DFT results

## Na4AcO4 (C2/m)
HSE06 results
theoretical energy gap: 0.53 eV

## BaPmAgTe3 (Cmcm)
HSE06 results
remark: 4f levels left out
theoretical energy gap: 1.31 eV

## LaMg11Ni (C2/m)
r2SCAN results
theoretical energy gap: 0.00 eV

## Tl3PaPu2Te6 (C2/m)
HSE06 results
theoretical energy gap: 0.64 eV

## PrHoS3 (Cmcm)
r2SCAN results
remark: 4f levels left out
theoretical energy gap: 1.06 eV

## BiNbO4 (P-1)
GW (G₀W₀@r²SCAN) results
theoretical energy gap: 4.15 eV
measured: band gap 3.36 eV (powder, diffuse reflectance)

## FrMn5Se8 (C2/m)
HSE06 results
theoretical energy gap: 0.00 eV

## Pd2In (Pnma)
r2SCAN results
theoretical energy gap: 0.00 eV

## Sr2GaAlSe5 (Cmc21)
HSE06 results
theoretical energy gap: 2.27 eV

## Na2CaFeCl6 (P1)
r²SCAN+U results
theoretical energy gap: 3.34 eV

## HgCdTeS (R3m)
GW (G₀W₀@HSE06) results
theoretical energy gap: 0.50 eV

## Li2La3Pb4 (C2/m)
r2SCAN results
theoretical energy gap: 0.00 eV

## K3Cu3Th2S7 (Cmcm)
HSE06 results
theoretical energy gap: 2.32 eV
measured: optical gap 2.49 eV (at an unstated temperature, by optical spectroscopy)

## Cs2HgZnF6 (Fm-3m)
HSE06 results
theoretical energy gap: 3.76 eV

## CrHfSe4 (C2/m)
HSE06 results
theoretical energy gap: 0.00 eV

## In2F3 (P-1)
HSE06 results
theoretical energy gap: 0.77 eV

## U2ClF6 (C2/m)
r²SCAN+U results
theoretical energy gap: 0.06 eV

## LiFeAlH6 (P63)
HSE06 results
theoretical energy gap: 3.50 eV

## Y4Co3Al16 (P4/mmm)
r2SCAN results
theoretical energy gap: 0.00 eV

## magnesium selenate (Cmcm)
HSE06 results
theoretical energy gap: 5.34 eV

## HoCl2F (Immm)
HSE06 results
remark: 4f levels left out
theoretical energy gap: 5.74 eV

## Ac3ScP2N6 (P-3m1)
r2SCAN results
theoretical energy gap: 1.36 eV

## CsH2ICl8 (P-1)
HSE06 results
theoretical energy gap: 3.04 eV

## SrScIn4O8 (R3m)
r2SCAN results
theoretical energy gap: 0.00 eV